## Ca$_{3}$CoMnO$_{6}$ in No. 15
r²SCAN+U results
volume: 11.5 Å3/atom
experimental value: Ca3CoMnO6 (R-3c): volume 11.58 Å³/atom (diffraction)